Computed values

Ta2NbC2 [#15]; HISS; calculated band gap 0.00 eV
Zr3Pt3Ge2C [#119]; mBEEF; hole mass (harmonic mean over directions) 0.348 m_e
Sc6WO12 [#148], at the lattice parameters of Ti6WO12; DFT (PBEsol); calculated band gap 3.21 eV
Cu7Si [Fm-3m]; rSCAN; formation energy -0.03 eV per atom
BaCu3O4 [#65], +3% equibiaxial strain in (010), other strain components zero; r2SCAN meta-GGA; lowest optical phonon at the zone centre (negative if imaginary) 90.40 cm⁻¹
Mo2IrRh [#139]; MACE-MPA-0 (machine-learned potential); lowest optical phonon at the zone centre (negative if imaginary) 111.7 cm⁻¹
zinc hexafluorostannate [#148], -3% isotropic strain within the (0001) plane; r2SCAN meta-GGA; lattice constant a 4.985 Å; lattice constant c 14.20 Å; density 4.858 g/cm³; mean distance to the nearest neighbour 1.979 Å; shortest distance from Zn to its first shell of neighbours 2.017 Å; longest distance from Zn to its first shell of neighbours 2.017 Å [experimental value: unstrained ZnSnF6 (R-3): a = 5.216, c = 13.801 Å (diffraction)]
Nb10CoIr [C2/m]; optB88-vdW; density of states within about 0.4 eV of the Fermi level 0.927 states/eV per atom
In2Al3As2Sb3 [#160], -4.5% isotropic strain within the (0001) plane; GW (G0W0@r2SCAN); calculated smallest direct gap 1.217 eV
Zr2AsPTeSe [#8]; MACE-MPA-0 (machine-learned potential); volume 21.4 Å³ per atom
B2 PdCu [Pm-3m]; r2SCAN meta-GGA; volume 13.2 Å³ per atom [experimental value: volume 13.34 Å³/atom (diffraction)]
thortveitite-type indium germanate, applied [100]–[010] shear of +3.6%; HSE06 hybrid DFT (remark: without LO-TO splitting); highest zone-center phonon frequency 1029 cm⁻¹
Ti2NP [#160]; HSE12; density of states within about 0.2 eV of the Fermi level 0.089 states/eV per atom
LuCoPO [P4/nmm], +1.5% biaxial strain in the (001) plane; LDA (VWN); calculated band gap 0.00 eV
MgHfF6 [Fm-3m]; MGGAC; calculated smallest direct gap 8.543 eV
Sb4O2S2TeSe [#8], uniaxial strain ∥ [010]: +1%; r2SCAN+D3(BJ); volume 24.0 Å³ per atom
silicon disulfide [#33]; CAM-B3LYP; calculated band gap 7.22 eV
Zn2InAl2 [I4/mmm]; DFT (PBEsol); calculated band gap 0.00 eV
Y2ZnCo3 [#166]; DFT (PBEsol); volume 15.2 Å³ per atom
Na2TlGaSe6 [#8]; HSE06 hybrid DFT; volume 27.8 Å³ per atom
NiPt2Co [#123]; DFT (PBEsol); net magnetic moment 0.87 μB per atom
MgHg3ZnTe5 [#160]; SOGGA11; volume 36.6 Å³ per atom
chalcopyrite zinc germanium phosphide; rSCAN; calculated band gap 1.44 eV [experimental value: band gap 2.0 eV (single crystal, absorption edge and electroreflectance)]
Na2LiRhH6 [#164], -0.8% isotropic strain within the (0001) plane; DFT (PBEsol); volume 11.3 Å³ per atom